Rb2Li2SeTe (P4mm, no. 99) / r²SCAN / formation energy: -1.32 eV/atom
ZrSe2Br2 (C2/m, no. 12), (001)-plane biaxial strain: -3.6% / HSE06+D3 / lattice constant a: 6.548 Å / lattice constant b: 11.98 Å / lattice constant c: 7.541 Å / density: 5.016 g/cm³ / mean distance to the nearest neighbour: 2.530 Å / shortest distance from Zr to its first shell of neighbours: 2.679 Å
Ti4NbCo5 (P4/mmm, no. 123) / MS-B86bl (remark: doubtful: it includes the strain energy of another functional's geometry) / formation energy: -0.40 eV/atom
Hf2PdN (R-3m, no. 166) / GGA-PBEsol / lowest optical phonon at the zone centre (negative if imaginary): 86.15 cm⁻¹ / resistivity from phonons at 300 K (in the basal plane): 25.61 μΩ cm / resistivity from phonons at 300 K (along c): 66.77 μΩ cm / electron-phonon coupling constant λ: 0.526 / electrons' mean free path at 300 K: 4.130 nm
Al3P2As (P3m1, no. 156), 2 GPa / DFT-LDA / volume: 20.4 Å³/atom
RbHgInF6 (P312, no. 149) / GGA-PBEsol / lowest optical phonon at the zone centre (negative if imaginary): 47.13 cm⁻¹ / mean electronic relative permittivity: 2.244 / long-wavelength refractive index (mean over directions): 1.498 / birefringence (extraordinary less ordinary index): -0.111
LaSn2Sb (P4/mmm, no. 123) / r²SCAN / density of states within about 0.4 eV of the Fermi level: 0.617 states/eV per atom
Nb2Te (P4/nmm, no. 129) / r2SCAN+D3(BJ) / density of states within about 0.4 eV of the Fermi level: 0.625 states/eV per atom
hexagonal FeGe (P6/mmm), -2.4% uniaxial strain along [1-100] / rev-vdW-DF2 / magnetic moment: 0.68 μB/atom [observed: unstrained FeGe (cubic B20, P213): saturation moment per atom 0.5 μB]
Rb3K3Te2SSe3 (R3, no. 146) / SOGGA11 / computed band gap: 1.21 eV
Ni2In-type dimagnesium stannide (P6_3/mmc, no. 194) / GGA-PBEsol / formation energy: -0.07 eV/atom [observed: Mg2Sn (antifluorite, Fm-3m): formation enthalpy -76.57 kJ/mol, or -0.2645 eV/atom (300 K)]
FeC2N2S2 (P-1, no. 2) / rVV10 / shear modulus (Hill average): 10.98 GPa / Young's modulus (Hill average): 28.49 GPa / highest zone-centre vibration of the computed cell: 2046 cm⁻¹ / largest spin moment on one atom: 2.917 μB / Poisson's ratio (Hill average): 0.298 [observed: FeC2N2S2 (C2/m): ordered moment 4.95 μB (for Fe, 10 K, neutron powder diffraction)]
Li2ZnGeSe4 (I-42m, no. 121) / PET-OMat-S (machine-learned potential) / volume: 23.7 Å³/atom [observed: Li2ZnGeSe4 (Pc): volume 23.15 Å³/atom (296 K, diffraction)]
Hg2PbGeP4 (I-4, no. 82) / LAK / volume: 26.0 Å³/atom
SnSi4Ge2C (Cm, no. 8) / GGA-PBEsol / lowest optical phonon at the zone centre (negative if imaginary): 48.30 cm⁻¹
InGaAl2Sb4 (P-4m2, no. 115), 3 GPa / GGA-PBEsol / volume: 28.8 Å³/atom